Simulation summary

MoNi₂Ru₃ (Amm2, no. 38) (+2% strain applied along the [100] axis) was studied in r2SCAN+rVV10, where its volume per atom equals 13.0 Å³/atom.
NbSn₂ (Fddd, no. 70) (+1.6% biaxial strain parallel to (001)) was studied in PET-OMat-S (machine-learned potential), where its volume per atom equals 23.3 Å³/atom. As measured, unstrained NbSn2 (Fddd) has a volume of 22.19 Å³/atom (diffraction).
Ni₇Sn (Fm3̄m, no. 225) (at 1.5 GPa) was studied in MACE-MPA-0 (machine-learned potential), where its volume per atom equals 11.8 Å³/atom.
Within HSE12s, SrAgAl (P-62m) is found to have a volume per atom of 25.5 Å³/atom.
Within r2SCAN+rVV10, Bi3SbTe6 (R3m) is found to have a volume per atom of 34.6 Å³/atom.
ClISc (P1, no. 1) (+1.5% biaxial strain parallel to (001)) was studied in r2SCAN+D3(BJ), where its volume per atom equals 29.5 Å³/atom.
Within PET-OMat-S (machine-learned potential), HfMo₅ (Cmmm, no. 65) is found to have a volume per atom of 16.5 Å³/atom.
Ga₃In₃PSb₅ (Pm, no. 6) (+0.8% strain applied along the [001] axis) was studied in r²SCAN, where its volume per atom equals 30.5 Å³/atom.